We ran PBE+D3(BJ) on the (0001) face of alpha-quartz silica (5.4 Å thick film) and found that its computed bandgap is 3.6 eV. In the lab, bulk SiO2 (quartz, P3121) shows a band gap of 9.0 eV (approximate).
We ran HSE on the (11-20) surface of ScGaN2 (space group P3m1) (8.4 Å film) and found that its computed bandgap is 2.8 eV.
We ran LDA on LaYV2O8 (space group I-4m2) and found that its computed bandgap is 2.9 eV.
We ran HSE06+D3(BJ) on the (11-20) face of InGaAl2P4 (space group R3m) (5.9 Å thick film) and found that its computed bandgap is 1.2 eV.
We ran r²SCAN on the (11-20) face of Pb4SnS2Te3 (space group R-3m) (8.8 Å thick film) and found that its computed bandgap is 1.3 eV.
We ran LDA on the (001) face of B20 ruthenium monosilicide (7.0 Å thick film) and found that its computed bandgap is 0.0 eV. In the lab, bulk RuSi (P213) shows a band gap of 0.26 eV (electrical transport).
When a nanosheet of Hf2SnS3O3 is calculated with GLLB-SC, the computed bandgap is 2.3 eV.
When MgCdZn2O4 (space group Amm2) is calculated with HSE06@PBE, the computed bandgap is 2.3 eV.